With DFT (r2SCAN), we obtain for Mn5FeGa2O12 (space group No. 8) a maximum atom-resolved spin moment of 3.840 μ_B.

Calculations on Cs2InScBrCl5 (space group No. 107) with PET-OMat-S (machine-learned potential) yield a lowest zone-centre optic mode frequency (negative when imaginary) of -36.64 cm-1.

Calculations on Ti2CN (space group P-3m1) (+2.25% uniaxial strain along [0001]) with DFT (LDA) yield a density of states N(E) averaged over approximately EF ± 0.2 eV of 0.406 states/eV per atom and a mean Fermi velocity ⟨vF⟩ of 3.812 10⁵ m/s.

Calculations on wurtzite SnC with PET-OMAD-S (machine-learned potential) yield an E_f of 0.75 eV/atom.

With rev-vdW-DF2, we obtain for WMo3S4Te4 (space group No. 6) (-1.5% biaxial strain in the (001) plane) a mh* (harmonic average over directions) of 2.080 m_0, an E_strain of 6.520 meV atom⁻¹ and an average in-plane stress (tensile positive) of -3.148 GPa.

Calculations on La3Sn (space group No. 221) with DFT-PBE yield a mass density of 6.924 g/cm^3, an avg. NN distance rNN of 3.567 angstrom, an a-axis lattice constant of 5.045 angstrom and an average La-site bond length (12 nearest neighbors) of 3.567 angstrom. In the lab, it shows a = 5.125 Å (diffraction).

With DFT-PBE, we obtain for Ta2Co3Sb4 (space group No. 194) an E_f of 0.17 eV/atom.

With LDA (VWN), we obtain for Co2PdPtCu4 (space group P4mm) (on the lattice of Co2NiPtCu4) a magnetic moment per atom of 0.46 μB per atom.

Calculations on Sc4InAlN6 (space group No. 12) with DFT-PBE yield a lowest zone-centre optic mode frequency (negative when imaginary) of 126.2 cm-1.

Calculations on Pb2SnRuO6 (space group P4/mmm) (at 12 GPa) with DFT-PBEsol yield a V/N of 12.1 Å³ per atom.

Calculations on SrAl2ZrO6 (space group No. 155) with PBE0@PBE yield a computed Eg (direct) of 6.117 eV.

With DFT (LDA), we obtain for NiSi (space group No. 59) (+2.4% uniaxial strain along [010]) a density of states N(E) averaged over approximately EF ± 0.2 eV of 0.262 states/eV per atom, a mean Fermi velocity ⟨vF⟩ of 5.723 10⁵ m/s, an E_strain of 1.335 meV atom⁻¹ and a longitudinal stress in uniaxial tension (+) or compression (−) of 1.891 GPa.

With DFT-PBE, we obtain for Cd4SbB3O10 (space group No. 8) (-1% biaxial strain in the (010) plane) a V/N of 12.6 Å³ per atom.

With rev-vdW-DF2, we obtain for SnPb3O4 (space group No. 107) (+2.4% biaxial strain in the (001) plane) an electron effective mass m* of 0.31 m_0.

Calculations on VTiSi2 (space group Cmmm) with DFT (LDA) (remark: doubtful: it includes the strain energy of another functional's geometry) yield an E_f of -0.46 eV/atom.

With DFT-PBEsol, we obtain for NbW2Mo2Si10 (space group No. 69) (+1.6% biaxial strain in the (100) plane) an a-axis lattice constant of 4.516 angstrom, a lattice parameter b of 8.013 angstrom, a lattice constant c of 23.05 angstrom, a mass density of 7.433 g/cm^3, an avg. NN distance rNN of 2.618 angstrom and a smallest first-neighbour distance of molybdenum of 2.616 angstrom.